First-principles data

| Crystal | Symmetry | Case | Functional | Result | observed |
|---|---|---|---|---|---|
| Ni3B2O6 | #58 | temperature: 300 | Boltzmann equation in PET-OMat, on a structure that the potential relaxed and DFT didn't | isotropic average of the lattice thermal conductivity κl at 300 K from MLP-based BTE calculations 9.36 W/mK; lattice contribution to the thermal conductivity at 300 K, maximum over all directions (Boltzmann transport, machine-learnt potential) 9.98 W/mK; MLIP-BTE phonon thermal conductivity at 300 K, minimised over all directions 8.96 W/mK; lattice thermal conductivity anisotropy ratio κ_max/κ_min at 300 K (BTE, machine-learned potential) 1.11; average isotopically pure lattice thermal conductivity at 300 K (BTE, machine-learning potential) 9.59 W/mK; average phonon linewidth-to-frequency ratio at 300 K from the Boltzmann transport equation with a machine-learned interatomic potential 1.46 % | - |
| Li2BC11 | #25 | - | r2SCAN | formation enthalpy -0.10 eV/atom | - |
| Tl12CuIn13Se26 | #146 | - | r2SCAN | bulk modulus 43 GPa | - |
| LuHf3Be4Ge4 | #42 | - | r2SCAN | electrical resistivity of a square nanowire 8 nm wide at 300 K (r2SCAN) 34.7 micro-ohm cm | - |
| Hf3ZrO8 | I-42m | - | r2SCAN | a-axis lattice thermal conductivity at 300 K (r2SCAN, phonon BTE) 3.27 W/mK; κL along b at 300 K (r2SCAN, phonon BTE) 3.27 W/mK; κL,c(300 K) from DFT (r2SCAN) + phonon BTE 2.87 W/mK; phonon mean free path at 50% cumulative lattice thermal conductivity at 300 K (BTE, r2SCAN) 1.3 nm; average lattice thermal conductivity κL at 300 K without isotope scattering (Boltzmann transport equation, r2SCAN) 3.14 W/mK; Γ_4ph/Γ_total of heat-carrying phonons at 300 K (r2SCAN, BTE) 16.0 % | - |
| HfIr6InB | #216 | - | PBEsol | bulk modulus 290 GPa | - |
| Ti3MoC4 | #221 | - | r2SCAN | crystal density 5.90 g/cm3; signed distance to the hull of all other phases (positive above) 56 meV atom⁻¹; atomization energy per atom 7.03 eV/atom; N(EF) 0.33 per eV per atom | - |
| HgZn2Se3 | Cmc21 | bands: hse06, direction: fastest, kelvin: 300, field: 100, length: 50 | ensemble Monte Carlo (on r2SCAN's valleys corrected by HSE06) | transient electron drift velocity averaged over the initial 50 nm at 100 kV/cm 3.99 10⁷ cm/s; electron mobility parallel to the electric field (Monte Carlo) 1100 cm2/V·s | - |
| Na3SnCl7 | #8 | - | r2SCAN, of the electrons alone, at long wavelengths | n_max − n_min 0.012; real part of the refractive index 1.568 | - |
| K2ZnTe2 | #72 | - | r2SCAN | theoretical band-gap energy 2.39 eV | band gap = 3.0 eV (powder, optical) |
| Hg8S | #189 | - | r2SCAN+rVV10 | formation enthalpy 0.05 eV/atom | - |
| Na2SnGeBr6 | #146 | (02-21) surface plane | r2SCAN+rVV10 | surface formation energy 0.21 J m⁻² | - |
| Os4Si3 | #62 | - | PBEsol | crystal density 15.49 g/cm3; signed distance to the hull of all other phases (positive above) 80 meV atom⁻¹; N(EF) 0.34 per eV per atom | - |
| MgInAlS4 | #74 | - | G0W0 with spin-orbit coupling | theoretical band-gap energy 2.65 eV | - |
| Bi2ThO4F2 | #63 | - | HSE06 | magnetic moment 0.00 Bohr magnetons per atom | - |
| NiCuBe2 | #225 | (110) surface plane, NM calculation | r2SCAN | workfunction 5.11 eV | - |
| Cd3SiAs6 | #34 | - | r2SCAN+rVV10 with the gap of HSE06, with independent particles | k_film(365 nm) 1.69; film n at 365 nm 3.33 | - |
| Pt2SeI2 | #141 | - | r2SCAN | magnetic moment 0.00 Bohr magnetons per atom | - |
| Hg2Zn3Se5 | P21 | - | r2SCAN+rVV10 | shear modulus of elasticity 21 GPa; Young modulus 57 GPa | - |
| Ra3AlN3 | P63/m | temperature: 300, mass of: Al, mass: 69.7 | Boltzmann equation in r2SCAN, with Al's mass set to 69.7 | r²SCAN BTE mode-averaged phonon linewidth normalized by frequency at 300 K with mass substitution on one element 3.70 %; share of κ_lat due to interband phonon tunnelling at 300 K (r2SCAN, Boltzmann equation, mass substitution on one element) 6.17 %; four-phonon scattering fraction for heat-carrying modes at 300 K from the Boltzmann transport equation with r2SCAN and an altered atomic mass for one element 7.0 %; κ-weighted median phonon MFP at 300 K with mass substitution on one element (Boltzmann transport, r2SCAN meta-GGA) 32.3 nm | - |
| AuBe2 | Fd-3m | (311) surface | r2SCAN | workfunction 5.05 eV | - |
| Fe6CO2F18 | #164 | - | r2SCAN+U+rVV10 | magnetic moment 0.00 Bohr magnetons per atom | - |
| ordered Ta0.25Nb0.75N | #187 | - | HSE06 | theoretical band-gap energy 0.00 eV | - |
| ZnBe2N2 | #166 | - | r2SCAN | theoretical Eg^dir 2.05 eV | - |